Simulation summary

ScAl3N4 in R3m; PET-MAD-S 1.6 (machine-learned potential); volume: 11.4 Å³ per atom
MgAg2GeSe4 in I-4, +1.6% uniaxial strain along [100]; hybrid DFT (HSE06); lowest optical phonon at the zone centre (negative if imaginary): 26.98 cm⁻¹
Hf2SiC in P63/mmc; DFT (r2SCAN); formation energy: -0.87 eV per atom
ordered ScAl0.25Ga0.75 in Cm, at 5 gigapascals; DFT (r2SCAN); lattice constant a: 6.955 Å; lattice constant b: 8.150 Å; lattice constant c: 5.517 Å; density: 4.646 g/cm³; mean distance to the nearest neighbour: 2.689 Å; shortest distance from Al to its first shell of neighbours: 2.572 Å
CsLi5Bi2 in P3m1; optB88-vdW; volume: 28.8 Å³ per atom
ordered As2Se1.5Te1.5 in Cm, biaxially strained by -2% in the (100) plane; HSE06+D3(BJ); computed band gap: 0.84 eV [observed: unstrained As2Se1.5Te1.5 (alloy, amorphous): optical gap 0.94 eV (optical absorption edge)]
InNaSe2 in P-3m1; hybrid DFT (HSE06); volume: 24.2 Å³ per atom [observed: InNaSe2 (R-3m): volume 23.79 Å³/atom (diffraction)]
CoTiSi in P-62m; HISS (remark: without LO-TO splitting); highest zone-center phonon frequency: 481 cm⁻¹